Simulation summary

iron (111) (Fm3̄m, #225), 15.7 Å film; PET-OMat-S (machine-learned potential); surface energy σ 2.49 J/m²; vs experiment: Fe (Im-3m): mean surface energy = 2.1 J/m² (generally measured just below the melting point)
Sn₆SiGeO₁₆ (Immm, #71); PBE; calculated E_g 0.75 eV
AgNaClBr (112̄0) (R3m, #160), 4.1 Å film; HSE06; conduction band minimum below the vacuum level 3.08 eV
intermetallic CoPd (P3̄m1, #164); r2SCAN; near-Fermi-level density of states (DOS, window half-width ≈ 0.2 eV) 0.710 states/eV per atom; average band velocity magnitude at E_F 4.256 10⁵ m/s; spin polarisation near the Fermi level -64.40 %; highest spin magnetic moment among all atomic sites 1.996 μB; vs experiment: Co0.5Pd0.5 (alloy, Fm-3m): ordered moment = 1.97 μB (for Co, magnetic diffuse neutron scattering)
alane (112̄0) (R3̄c, #167), 6.7 Å film; PBE+D3; calculated E_g 2.27 eV; vs experiment: bulk AlH3 (R-3c): optical gap = 3.72 eV (powder, UV-vis diffuse reflectance absorption edge)
BaSrCa8 (P4/m); PET-OMat-S (machine-learned potential); G_H 6.60 GPa; E_VRH 17.18 GPa; maximum zone-centre phonon frequency ω_max of the modelled cell 147.6 cm-1; energy of mixing ΔE_mix (reference states: SrCa₄ and BaCa₄, both in space group I4/m) 0.328 meV per atom
Si₃CSn₂ (010) (Imm2, #44), 11.8 Å film; PBEsol (remark: doubtful); near-Fermi-level density of states (DOS, window half-width ≈ 0.2 eV) 0.232 states/eV per atom
W2MoReSe8 (Pmm2), Cl substituting for Se (site 1 of 4), 1 in 16; rev-vdW-DF2; energy of substitution 0.74 eV
scandium gallium oxide (ScGa₃O₆) (R3, #146); WC; formation enthalpy -2.34 eV atom⁻¹
ordered W₀.₇₅Mo₀.₂₅S₂ (Pmm2, #25), neutral molybdenum-on-sulfur antisite defect (site 3 of 4), 24-atom cell; PBE; total magnetization of the cell 2 μB; highest spin magnetic moment among all atomic sites 2.100 μB
Si₂CGe (010) (Cm, #8), 6.8 Å film; LDA; calculated E_g 0.31 eV
magnesium tin oxide (Mg₂Sn₃O₈) (C2/m, #12), (100) surface, 14.8 Å film; PBEsol; valence band maximum below the vacuum level 6.42 eV